Calculated properties

Calculations on Ge1 O6 Si2 (C2) (-1.2% axial strain in the [001] direction) with PET-OMAD-S (machine-learned potential) yield a mean atomic volume of 13.0 Å³/atom. Calculations on CuAu-ordered GaAs0.5Sb0.5 with PET-OMat-S (machine-learned potential) yield a mean atomic volume of 26.9 Å³/atom. Calculations on wurtzite MgTe (P63mc) (-1% biaxial strain parallel to (11-20)) with PET-MAD-S 1.6 (machine-learned potential) yield a mean atomic volume of 33.5 Å³/atom. In the lab, unstrained MgTe (P63mc) shows a volume of 32.42 Å³/atom (diffraction). Calculations on tetragonal WB with LDA yield a mean atomic volume of 10.1 Å³/atom. In experiments on it, the volume is 10.27 Å³/atom (diffraction). Calculations on Bi1 In1 (P4/nmm) with PBE+D3(BJ) yield a mean atomic volume of 29.7 Å³/atom. Experimentally, it has a volume of 29.88 Å³/atom (diffraction). With rev-vdW-DF2, we obtain for Nb1 Se4 W1 (P-6m2) a mean atomic volume of 21.2 Å³/atom. With GGA-PBEsol, we obtain for Hf2ZrNbO8 (Pmm2) (+1% biaxial strain in the (001) plane) a mean atomic volume of 10.9 Å³/atom. Calculations on O3 Si1 Zn1 (C2/m) (6 GPa) with PET-OMAD-S (machine-learned potential) yield a mean atomic volume of 9.7 Å³/atom. In experiments on O3 Si1 Zn1 (C2/c) at ambient pressure, the volume is 11.05 Å³/atom (diffraction). Calculations on Al1 Ga1 O3 (R-3) with PBE+D3(BJ) yield a mean atomic volume of 9.4 Å³/atom. With r²SCAN, we obtain for Al2 Pt1 Rh1 (P4/mmm) (-1.5% biaxial strain parallel to (001)) a mean atomic volume of 13.6 Å³/atom. Calculations on Ag3In4 (I4/mmm) (+1.5% uniaxial strain along [001]) with MACE-MPA-0 (machine-learned potential) yield a mean atomic volume of 22.9 Å³/atom. With GGA-PBE, we obtain for Ga2 Nb3 (P4/mbm) a mean atomic volume of 17.0 Å³/atom. In the lab, Ga2 Nb3 (P4/mbm) shows a volume of 16.77 Å³/atom (diffraction). Calculations on Au5 Sr1 (P6/mmm) (+0.75% axial strain in the [0001] direction) with GGA-PBE yield a mean atomic volume of 21.9 Å³/atom. Experimentally, unstrained Au5 Sr1 (P6/mmm) has a volume of 21.10 Å³/atom (diffraction). With GGA-PBEsol, we obtain for Au1 Cu1 Hf2 Zr2 (C2/m) a mean atomic volume of 19.3 Å³/atom. Calculations on Sr2H2ClBr (P4mm) with AM05 yield a mean atomic volume of 20.5 Å³/atom. Calculations on Cr3FeO6 (R3) (-2% biaxial strain in the (0001) plane) with MACE-MPA-0 (machine-learned potential) yield a mean atomic volume of 10.1 Å³/atom.